Calculated properties

| Compound | Symmetry | Case | Theory | Remark | Result | experiment |
|---|---|---|---|---|---|---|
| TiRuSr2O6 | P4/mmm, no. 123 | (001) in-plane biaxial strain of +1.6%, no out-of-plane cell relaxation | LDA | - | DOS within ~0.2 eV of E_F 0.427 states/eV per atom; spin polarisation near the Fermi level 5.69 % | - |
| ordered Nb0.5Ta0.5W | P4mm, no. 99 | - | WC | - | calculated bandgap 0.00 eV | - |
| AgCs2SbCl6 double perovskite | - | - | GGA-PBEsol | - | lowest zone-center optical phonon frequency (negative if imaginary) 18.60 cm-1; average ε_∞ 4.845; directionally averaged long-wavelength refractive index 2.201; birefringence (n_e − n_o) 0.000 | - |
| Nb2CO | R-3m, no. 166 | - | GGA-PBE | - | DOS within ~0.2 eV of E_F 0.293 states/eV per atom; mean magnitude of the group velocity on the Fermi surface 7.325 10⁵ m/s | - |
| GaLiTe2 | R3m, no. 160 | - | GGA-PBE | without LO-TO splitting | ω_max(Γ) 359 cm-1 | GaLiTe2 (I-42d): highest zone-centre phonon = 340 cm⁻¹ (Raman and infrared spectra) |
| ordered Ge0.5Si0.5O2 | C2, no. 5 | (001) in-plane biaxial strain of +1.6%, no out-of-plane cell relaxation | GGA-PBE | - | calculated bandgap 4.01 eV | - |
| ordered NaCl0.6Br0.4 | Immm, no. 71 | - | PET-OMat-S (machine-learned potential) | without LO-TO splitting | ω_max(Γ) 204 cm-1 | - |
| triclinic V2NiO6 | - | uniaxial strain ∥ [001]: -2% | GGA-PBEsol | - | largest local magnetic moment (spin contribution) 1.373 μB; strain energy 1.991 meV per atom; uniaxial stress (+ tensile, − compressive) -3.046 GPa | - |
| BiIn2 | P6/mmm, no. 191 | - | PET-OMAD-S (machine-learned potential) | - | enthalpy of formation 0.05 eV atom⁻¹ | - |
| Zr5SiN8 | I-4, no. 82 | - | GGA-PBE | - | orientationally averaged effective hole mass (harmonic average) 1.130 m_e | - |
| ReMoTe4 | P-6m2, no. 187 | - | SCAN | - | DOS within ~0.2 eV of E_F 0.341 states/eV per atom; spin polarisation near the Fermi level 66.38 %; largest local magnetic moment (spin contribution) 0.787 μB | - |
| NaMgAs | P4/nmm | -2.25% biaxial strain in the (001) plane, other dimensions held | GW (G0W0 from PBE) | - | calculated bandgap 1.86 eV | - |